At the PET-MAD-S 1.6 (machine-learned potential) level, CsCl-type caesium bromide (space group Pm-3m, No. 221) shows a bulk modulus of 14 GPa. Measurements on it find a bulk modulus of 15.8 GPa (295 K, average of room-temperature measurements in Landolt-Börnstein).